Calculated properties

At the DFT-HSE06 level, Pb2Ga2S5 (Pna21) shows a calculated smallest valence-to-conduction band separation at the same k-point of 2.71 eV. According to DFT-r2SCAN, Ba4SrO5 (R-3m) has a calculated smallest valence-to-conduction band separation at the same k-point of 2.55 eV. According to r2SCAN+U, Y2MnFeO6 (P21/c) has a calculated smallest valence-to-conduction band separation at the same k-point of 1.33 eV and a bandgap calculated with spin–orbit coupling (SOC) of 0.95 eV. According to DFT-HSE06, Y2ZrO5 (C2/c) has a calculated smallest valence-to-conduction band separation at the same k-point of 4.87 eV. According to DFT-HSE06, La2ThSe5 (Pnma) has a calculated smallest valence-to-conduction band separation at the same k-point of 1.82 eV. According to DFT-HSE06, BiSiTe3 (P-31m) has a calculated smallest valence-to-conduction band separation at the same k-point of 1.26 eV and a bandgap calculated with spin–orbit coupling (SOC) of 0.35 eV. Experimentally, BiSiTe3 (R-3) has a band gap of 0.25 eV (infrared absorption edge). At the r2SCANh level, Rb2TeS4 (C2/m) shows a calculated smallest valence-to-conduction band separation at the same k-point of 2.47 eV, a bandgap calculated with spin–orbit coupling (SOC) of 2.32 eV, a crystallographic density Dx of 3.39 g/cm3 and an E_hull (compound itself excluded from the hull) of 23 meV atom⁻¹. According to DFT-HSE06, BIBO (BiB3O6) has a calculated smallest valence-to-conduction band separation at the same k-point of 5.85 eV and a bandgap calculated with spin–orbit coupling (SOC) of 4.85 eV. As measured, it has a band gap of 4.55 eV (single crystal).